{"formula": "ThCr2Si2-type LaCo₂P₂", "sg": "I4/mmm", "case": "ferromagnetic (001) planes stacked antiferromagnetically", "xc": "AM05", "D(E) averaged from about 0.4 eV below to about 0.4 eV above E_F [states/eV per atom]": 0.785, "max. atomic spin moment m_s [μB]": 0.243, "energy relative to the ferromagnetically initialized state [meV per Co atom]": -0.97, "experiment": "LaCo2P2 (tetragonal ThCr2Si2-type, I4/mmm): ordered moment = 0.44 μB (for Co, neutron powder diffraction)"}
{"formula": "CoPtPdMn", "sg": "Pmmm", "case": "uniaxial [010] strain of -0.8%", "xc": "DFT-PBE", "D(E) averaged from about 0.4 eV below to about 0.4 eV above E_F [states/eV per atom]": 1.032, "max. atomic spin moment m_s [μB]": 3.535, "energy relative to the unstrained structure [meV per atom]": 0.384, "σ_uniaxial (tensile > 0) [GPa]": -1.130}
{"formula": "V₂Pt₃SSe₉", "sg": "P3m1", "xc": "rVV10", "D(E) averaged from about 0.4 eV below to about 0.4 eV above E_F [states/eV per atom]": 0.480, "spin polarisation near the Fermi level [%]": 63.45, "max. atomic spin moment m_s [μB]": 1.421}
{"formula": "HfTi₅N₆", "sg": "P2/m", "xc": "DFT-PBEsol", "D(E) averaged from about 0.4 eV below to about 0.4 eV above E_F [states/eV per atom]": 0.392}
{"formula": "Ta₂NbN₃", "sg": "P-62m", "xc": "DFT-PBEsol", "D(E) averaged from about 0.4 eV below to about 0.4 eV above E_F [states/eV per atom]": 0.111}
{"formula": "Hf₂CN", "sg": "C2/m", "case": "C2/m site ordering", "xc": "r²SCAN+rVV10", "D(E) averaged from about 0.4 eV below to about 0.4 eV above E_F [states/eV per atom]": 0.195}
{"formula": "WTaS₃Se", "sg": "P3m1", "xc": "rVV10", "D(E) averaged from about 0.4 eV below to about 0.4 eV above E_F [states/eV per atom]": 0.353}
{"formula": "TiVO₄", "sg": "P2₁/c", "case": "uniaxial [100] strain of -1.6%", "xc": "DFT-PBE", "D(E) averaged from about 0.4 eV below to about 0.4 eV above E_F [states/eV per atom]": 0.423, "spin polarisation near the Fermi level [%]": 89.99, "max. atomic spin moment m_s [μB]": 0.940, "energy relative to the unstrained structure [meV per atom]": 1.750, "σ_uniaxial (tensile > 0) [GPa]": -3.100}
{"formula": "Hf₅ZrN₆", "sg": "C2/m", "case": "-1% equibiaxial strain in (001)", "xc": "DFT-PBEsol", "D(E) averaged from about 0.4 eV below to about 0.4 eV above E_F [states/eV per atom]": 0.293, "energy relative to the unstrained structure [meV per atom]": 3.718, "⟨σ_∥⟩ (tension positive) [GPa]": -5.131}
{"formula": "Pt10GaAlP2", "sg": "Pmmm", "case": "+3% uniaxial strain along [100], other dimensions held", "xc": "DFT-PBEsol", "D(E) averaged from about 0.4 eV below to about 0.4 eV above E_F [states/eV per atom]": 0.218, "energy relative to the unstrained structure [meV per atom]": 12.70, "σ_uniaxial (tensile > 0) [GPa]": 8.834}
{"formula": "W₆ZnSiSe₆", "sg": "P-6", "case": "+2.25% strain along [0001], no Poisson relaxation", "xc": "LAK", "D(E) averaged from about 0.4 eV below to about 0.4 eV above E_F [states/eV per atom]": 0.284}
{"formula": "Pd₂TeSe₃", "sg": "P2₁", "case": "uniaxial [001] strain of -1%", "xc": "DFT-PBE", "D(E) averaged from about 0.4 eV below to about 0.4 eV above E_F [states/eV per atom]": 0.562}
{"formula": "Sn5Si6", "sg": "C2/c", "case": "at 4 GPa", "xc": "DFT-PBE", "D(E) averaged from about 0.4 eV below to about 0.4 eV above E_F [states/eV per atom]": 0.455}
{"formula": "TaNb₂Co₈Ni", "sg": "Pmm2", "xc": "DFT-PBE", "remark": "doubtful", "D(E) averaged from about 0.4 eV below to about 0.4 eV above E_F [states/eV per atom]": 0.852, "spin polarisation near the Fermi level [%]": -33.25}
{"formula": "Fe₃CoPt₃Ni₅", "sg": "Pmm2", "case": "-2.25% equibiaxial strain in (001)", "xc": "DFT (r2SCAN)", "D(E) averaged from about 0.4 eV below to about 0.4 eV above E_F [states/eV per atom]": 0.561, "spin polarisation near the Fermi level [%]": -48.98, "max. atomic spin moment m_s [μB]": 3.287, "energy relative to the unstrained structure [meV per atom]": 11.61, "⟨σ_∥⟩ (tension positive) [GPa]": -6.897}
{"formula": "CrTaC₂", "sg": "R-3m", "case": "ferromagnetic (10-11) planes stacked antiferromagnetically", "xc": "DFT-PBEsol", "D(E) averaged from about 0.4 eV below to about 0.4 eV above E_F [states/eV per atom]": 0.440, "max. atomic spin moment m_s [μB]": 1.543, "total energy with respect to the ferromagnetically initialized calculation [meV per Cr atom]": -21.86}